DFT results

- Bi1 Fe2 O6 Ti1 [R3, rhombohedral]: DFT-PBE lattice constant a 5.334 Å, lattice constant c 14.36 Å, density 6.543 g/cm³, mean distance to the nearest neighbour 1.998 Å
- B2 C6 Cs1 [Amm2, orthorhombic]: DFT-PBE lattice constant a 6.139 Å, lattice constant b 5.107 Å, lattice constant c 9.058 Å, density 2.650 g/cm³, mean distance to the nearest neighbour 1.664 Å
- In3GaO6 [R3], -1.2% uniaxial strain along [0001]: DFT-PBE lattice constant a 5.457 Å, lattice constant c 14.23 Å, density 6.924 g/cm³, mean distance to the nearest neighbour 2.070 Å, shortest distance from O to its first shell of neighbours 1.992 Å, longest distance from O to its first shell of neighbours 2.299 Å
- Sn3Ge3Si6N16 [P1]: DFT-r2SCAN lattice constant a 5.976 Å, lattice constant b 8.133 Å, lattice constant c 8.145 Å, density 4.669 g/cm³, mean distance to the nearest neighbour 1.768 Å, shortest distance from Ge to its first shell of neighbours 1.809 Å
- Pb4Sn3S5Se2 [R3m], -2% biaxial strain in the (0001) plane: DFT-PBE lattice constant a 4.158 Å, lattice constant c 74.19 Å, density 6.743 g/cm³, mean distance to the nearest neighbour 2.956 Å, shortest distance from S to its first shell of neighbours 2.915 Å, longest distance from S to its first shell of neighbours 2.995 Å
- Cl1 Cu1 Mg1 P1 [Pmm2, orthorhombic], [100] axis strained uniaxially by +0.75%: DFT-PBE lattice constant a 3.522 Å, lattice constant b 4.267 Å, lattice constant c 6.105 Å, density 2.792 g/cm³, mean distance to the nearest neighbour 2.327 Å, shortest distance from P to its first shell of neighbours 2.209 Å
- Ge2 Si2 Ti3 V1 [Pmmm, orthorhombic], P = 12 GPa: DFT-PBE lattice constant a 3.503 Å, lattice constant b 4.256 Å, lattice constant c 7.434 Å, density 5.932 g/cm³, mean distance to the nearest neighbour 2.542 Å, shortest distance from Ti to its first shell of neighbours 2.538 Å
- Sn4Si4C5Ge3 [Pm], -0.75% biaxial strain in the (100) plane: DFT-r2SCAN lattice constant a 6.394 Å, lattice constant b 3.506 Å, lattice constant c 12.00 Å, density 5.342 g/cm³, mean distance to the nearest neighbour 2.072 Å, shortest distance from Si to its first shell of neighbours 1.884 Å
- Al1 La2 Lu1 O6 [C2/m, monoclinic]: DFT-r2SCAN lattice constant a 9.717 Å, lattice constant b 5.616 Å, lattice constant c 5.673 Å, density 7.493 g/cm³, mean distance to the nearest neighbour 2.038 Å, β of the conventional cell 124.5 °
- Sn2SeS3, sheet: DFT-PBE lattice constant a 7.484 Å, mean distance to the nearest neighbour 2.625 Å, height between the outermost atoms 3.285 Å, shortest distance from S to its first shell of neighbours 2.607 Å, longest distance from S to its first shell of neighbours 2.613 Å
- boron subphosphide [R-3m, rhombohedral]: DFT-PBEsol lattice constant a 5.971 Å, lattice constant c 11.79 Å, density 2.622 g/cm³, mean distance to the nearest neighbour 1.762 Å [lab value: a = 5.984, c = 11.85 Å (rhombohedral), density 2.6 g/cm³ (crystal or theoretical maximum density)]
- rutile germanium dioxide [P4_2/mnm, tetragonal], (001)-plane biaxial strain: +2%: DFT-PBE lattice constant a 4.576 Å, lattice constant c 2.876 Å, density 5.771 g/cm³, mean distance to the nearest neighbour 1.896 Å, shortest distance from Ge to its first shell of neighbours 1.896 Å, longest distance from Ge to its first shell of neighbours 2.000 Å [lab value: unstrained GeO2 (rutile type, P42/mnm): a = 4.397, c = 2.862 Å; unstrained GeO2 (tetragonal, P42/mnm): density 6.28 g/cm³ (single crystal)]
- Ta2NbVO10 [Pm], +2% biaxial strain in the (100) plane: DFT-r2SCAN lattice constant a 3.878 Å, lattice constant b 3.856 Å, lattice constant c 12.95 Å, density 5.707 g/cm³, mean distance to the nearest neighbour 1.858 Å, shortest distance from V to its first shell of neighbours 1.607 Å
- F6 Pb2 Zn1 [I4/mmm, tetragonal]: DFT-PBE lattice constant a 4.027 Å, lattice constant c 16.17 Å, density 7.520 g/cm³, mean distance to the nearest neighbour 2.246 Å
- Al1 In1 O3 [R32, rhombohedral]: DFT (LDA) lattice constant a 5.152 Å, lattice constant c 13.48 Å, density 6.100 g/cm³, mean distance to the nearest neighbour 1.957 Å
- C4 Gd4 Ni13 [Cmmm, orthorhombic]: PBE+U lattice constant a 11.78 Å, lattice constant b 12.03 Å, lattice constant c 3.888 Å
- Ga1 In3 N6 Sc2 [Cm, monoclinic]: DFT-PBEsol lattice constant a 10.12 Å, lattice constant b 4.566 Å, lattice constant c 6.371 Å, density 6.977 g/cm³, mean distance to the nearest neighbour 2.193 Å, β of the conventional cell 107.9 °
- ordered In0.25Al0.75N [Pm, monoclinic]: DFT-PBE lattice constant a 5.233 Å, lattice constant b 3.221 Å, lattice constant c 5.631 Å, density 4.405 g/cm³, mean distance to the nearest neighbour 1.926 Å, β of the conventional cell 90.31 °
- Ag3 Cu3 Sn2 [Pm, monoclinic], [100] axis strained uniaxially by +1%: DFT-PBE lattice constant a 4.993 Å, lattice constant b 4.495 Å, lattice constant c 6.133 Å, density 9.071 g/cm³, mean distance to the nearest neighbour 2.736 Å, shortest distance from Ag to its first shell of neighbours 2.736 Å
- Mo3 S1 Te7 W1 [P3m1, trigonal]: rev-vdW-DF2 lattice constant a 3.488 Å, lattice constant c 27.72 Å, density 7.943 g/cm³, mean distance to the nearest neighbour 2.684 Å
- Ga3 N2 P1 [P3m1, trigonal], (0001)-plane biaxial strain: +2.4%: DFT-r2SCAN lattice constant a 3.481 Å, lattice constant c 16.70 Å, density 5.080 g/cm³, mean distance to the nearest neighbour 2.033 Å, shortest distance from N to its first shell of neighbours 1.944 Å, longest distance from N to its first shell of neighbours 2.089 Å
- Cr1 F7 Li1 Na2 [Ima2, orthorhombic]: PBE+U lattice constant a 10.15 Å, lattice constant b 7.464 Å, lattice constant c 7.507 Å
- ordered Zr0.25Ti0.75O2 [C222, orthorhombic], [001] axis strained uniaxially by +1%: DFT-PBE lattice constant a 5.425 Å, lattice constant b 9.987 Å, lattice constant c 5.511 Å, density 4.035 g/cm³, mean distance to the nearest neighbour 1.960 Å, shortest distance from O to its first shell of neighbours 1.930 Å
- MnRh [Pm-3m]: DFT-PBE lattice constant a 3.033 Å, density 9.398 g/cm³, mean distance to the nearest neighbour 2.626 Å [lab value: a = 3.051 Å (CsCl type (B2), X-ray diffraction)]
- In4 S1 Se1 Te4 [C2/m, monoclinic], P = 4 GPa: PBE+D3(BJ) lattice constant a 18.09 Å, lattice constant b 4.073 Å, lattice constant c 7.040 Å, density 6.977 g/cm³, mean distance to the nearest neighbour 2.841 Å
- Co7 Fe3 [Amm2, orthorhombic], (001)-plane biaxial strain: +2%: DFT-PBEsol lattice constant a 4.125 Å, lattice constant b 2.500 Å, lattice constant c 20.92 Å, density 8.931 g/cm³, mean distance to the nearest neighbour 2.428 Å, shortest distance from Fe to its first shell of neighbours 2.433 Å
- Mg1 S2 Se2 Zn3 [P3m1, trigonal], P = 8 GPa: DFT-PBEsol lattice constant a 3.808 Å, lattice constant c 12.48 Å, density 4.686 g/cm³, mean distance to the nearest neighbour 2.294 Å, shortest distance from Mg to its first shell of neighbours 2.338 Å, longest distance from Mg to its first shell of neighbours 2.474 Å
- CsAgO [I4/mmm], +1% biaxial strain in the (001) plane: DFT-PBE lattice constant a 10.52 Å, lattice constant c 6.251 Å, density 4.929 g/cm³, mean distance to the nearest neighbour 2.408 Å, shortest distance from O to its first shell of neighbours 2.074 Å, longest distance from O to its first shell of neighbours 2.074 Å [lab value: unstrained CsAgO (I4/mmm): a = 10.243, c = 6.168 Å; unstrained CsAgO (KAgO type, I-4): density 5.1 g/cm³ (directly measured density)]
- Heusler LiPd2Ge [Fm-3m]: DFT-r2SCAN lattice constant a 6.027 Å, density 8.873 g/cm³, mean distance to the nearest neighbour 2.610 Å [lab value: a = 6.008 Å (Heusler L21, 300 K, powder XRD)]
- EuLaAu7 [R-3m]: PBE+U lattice constant a 5.784 Å, lattice constant c 41.33 Å
- Lu1 O14 Sc5 Ta2 [C2, monoclinic], (001)-plane biaxial strain: +2.4%: DFT-PBEsol lattice constant a 10.25 Å, lattice constant b 7.310 Å, lattice constant c 7.037 Å, density 6.209 g/cm³, mean distance to the nearest neighbour 2.027 Å, shortest distance from O to its first shell of neighbours 1.907 Å
- columbite titanium dioxide, (010)-plane biaxial strain: -0.5%: DFT-PBEsol lattice constant a 4.518 Å, lattice constant b 5.527 Å, lattice constant c 4.861 Å, density 4.370 g/cm³, mean distance to the nearest neighbour 1.868 Å, shortest distance from Ti to its first shell of neighbours 1.868 Å [lab value: TiO2 (Pbcn): a = 4.531, b = 5.501, c = 4.906 Å (powder, on the paper's own axes); unstrained TiO2 (α-PbO2 type, orthorhombic, Pbcn): density 4350 kg/m³ (theoretical (X-ray) density)]